{"formula": "hexagonal Cd2MgS3", "sg": "P6_3mc, hexagonal", "case": "under biaxial strain of -1% in the (10-10) plane", "xc": "PBE", "calculated band gap [eV]": 1.60}
{"formula": "rhombohedral Ti2NiCoO6", "sg": "R3, rhombohedral", "case": "ε_[0001] = +3.6%, uniaxial", "xc": "r²SCAN", "remark": "not the ground state", "largest spin moment on one atom [μB]": 2.530, "energy relative to the unstrained cell [meV/atom]": 8.731, "uniaxial stress, positive in tension [GPa]": 7.773}
{"formula": "trigonal VAlC2", "sg": "P3m1, trigonal", "case": "under biaxial strain of +2% in the (0001) plane", "xc": "PBEsol", "strain normal to the (0001) plane [%]": -1.107}
{"formula": "trigonal Mn2AsBr", "sg": "P3m1, trigonal", "xc": "LDA", "remark": "doubtful: it relaxed to a cell whose proportions differ from the given one's by over 8%", "calculated band gap [eV]": 0.00}
{"formula": "YTaBr2Cl6", "sg": "P1", "case": "+0.5% uniaxial strain along [001]", "xc": "PBE+D3(BJ)", "calculated band gap [eV]": 1.60}
{"formula": "Mn5Si3-type Nb5Si3", "case": "under biaxial strain of -3% in the (11-20) plane", "xc": "r²SCAN", "volume [Å³/atom]": 15.6, "experiment": "unstrained Nb5Si3 (I4/mcm): volume = 15.91 Å³/atom (diffraction)"}
{"formula": "B2 RuZr", "sg": "Pm-3m", "xc": "rev-vdW-DF2", "volume [Å³/atom]": 17.4, "experiment": "volume = 17.21 Å³/atom (diffraction)"}
{"formula": "ideal beta-cristobalite GeO2", "sg": "Fd-3m, cubic", "case": "under biaxial strain of -1% in the (110) plane", "xc": "PBEsol", "calculated smallest direct gap [eV]": 2.504, "experiment": "unstrained GeO2 (rutile, P42/mnm): band gap = 4.6 eV"}
{"formula": "Al2O3", "sg": "R-3", "case": "-4.5% biaxial strain in the (0001) plane", "xc": "PBE", "energy relative to the unstrained cell [meV/atom]": 69.65, "mean in-plane stress, positive in tension [GPa]": -28.54}
{"formula": "rhombohedral AgLaO3", "sg": "R-3c, rhombohedral", "case": "initial symmetry R-3c", "xc": "r²SCAN", "formation energy [eV/atom]": -1.93}
{"formula": "monoclinic MoW3TeSe7", "sg": "Pm, monoclinic", "case": "under biaxial strain of -3% in the (001) plane", "xc": "PBE+D3(BJ)", "longest distance from Se to its first shell of neighbours [Å]": 2.613, "strain normal to the (001) plane [%]": 2.859}
{"formula": "orthorhombic GaIn3PSb3", "sg": "Pmm2, orthorhombic", "case": "under biaxial strain of +2.25% in the (001) plane", "xc": "PBEsol", "lattice constant a [Å]": 4.521, "lattice constant b [Å]": 4.527, "lattice constant c [Å]": 12.21, "density [g/cm³]": 5.387, "mean distance to the nearest neighbour [Å]": 2.693, "shortest distance from P to its first shell of neighbours [Å]": 2.627}
{"formula": "monoclinic ZrCu", "sg": "Cm, monoclinic", "xc": "LDA", "remark": "doubtful: it includes the strain energy of another functional's geometry", "formation energy [eV/atom]": -0.14}
{"formula": "orthorhombic Sn2LaNaO6", "sg": "Pmm2, orthorhombic", "xc": "LDA", "remark": "doubtful", "hole mass (harmonic mean over directions) [m_e]": 2.198}
{"formula": "cubic ReMgSr2S6", "sg": "Fm-3m, cubic", "case": "initial symmetry I4/mmm", "xc": "PBEsol", "density of states within about 0.2 eV of the Fermi level [states/eV per atom]": 0.646, "energy relative to the Fm-3m structure [meV/atom]": 0.00}
{"formula": "hexagonal AlRu", "sg": "P-6m2, hexagonal", "xc": "PBE", "volume [Å³/atom]": 14.2, "experiment": "AlRu (Pm-3m): volume = 13.39 Å³/atom (diffraction)"}